At the vdW-DF2 level, FeLiBr₂I₂ in C2, no. 5 (under biaxial strain of +1.5% in the (001) plane) shows a net moment of 0.00 μB/atom. According to r²SCAN, Cu₃KRb₂As₂ in R3̄m, no. 166 has an onset of strong absorption (10 per μm) of 2.014 eV, a reflectance at 589 nm of 34.72 %, a refractive index at 589 nm of 3.683, an extinction coefficient at 589 nm of 0.798, a refractive index at 193 nm of 1.271 and an extinction coefficient at 193 nm of 1.407. At the r²SCAN level, LuBaTe₂Br in P4/mmm, no. 123 shows an energy of formation of -1.84 eV/atom. At the GGA-PBEsol level, CoW₄Nb₅ in P4/mmm, no. 123 shows a density of states within about 0.2 eV of the Fermi level of 0.744 states/eV per atom. At the r²SCAN level, In₃Lu in Pm3̄m, no. 221 (cell parameters taken from NpIn₃) shows a bulk modulus of 50 GPa. At the GGA-PBEsol level, Ir₂TiB₄ in Immm, no. 71 (cell parameters taken from TiCo₂B₄) shows a density of states within about 0.2 eV of the Fermi level of 0.396 states/eV per atom. According to rMS-RPBEl, V2Fe in I4/mmm (remark: doubtful) has a net moment of 0.07 μB/atom. According to r²SCAN, In₂Co in Fddd, no. 70 (+0.75% strain applied along the [001] axis) has a lattice constant a of 5.147 Å, a lattice constant b of 9.477 Å, a lattice constant c of 17.82 Å, a density of 8.821 g/cm³, a mean distance to the nearest neighbour of 2.659 Å and a shortest distance from Co to its first shell of neighbours of 2.656 Å. Experiment gives In2Co (Fddd) a = 5.282, b = 9.402, c = 17.846 Å (diffraction, on the paper's own axes). Experiment gives unstrained In2Co (CuMg2 type, Fddd) a density of 8.68 g/cm³. According to PET-OMat-S (machine-learned potential), W2Ru5Al in Amm2 has a shear modulus (Hill average) of 82.34 GPa, a Young's modulus (Hill average) of 223.8 GPa, a Poisson's ratio (Hill average) of 0.359, a longitudinal speed of sound in a polycrystal of 5.377 km/s, a transverse speed of sound in a polycrystal of 2.521 km/s and an elastic Debye temperature of 347.1 K. According to PET-MAD-S 1.6 (machine-learned potential), TaHf₂Cu₆As₆ in P3̄1m, no. 162 has an elastic constant C44 of 38.36 GPa, a Poisson's ratio (Hill average) of 0.327, a longitudinal speed of sound in a polycrystal of 4.467 km/s, a transverse speed of sound in a polycrystal of 2.263 km/s and an elastic Debye temperature of 296.3 K. According to PET-OMat-S (machine-learned potential), NiPd4In in Cmmm has a shear modulus (Hill average) of 45.15 GPa, a Young's modulus (Hill average) of 123.1 GPa, a Poisson's ratio (Hill average) of 0.363, a longitudinal speed of sound in a polycrystal of 4.410 km/s, a transverse speed of sound in a polycrystal of 2.042 km/s and an elastic Debye temperature of 275.8 K. At the DFT-LDA level, MoWC2 in P-6m2 shows an energy of formation of -0.23 eV/atom.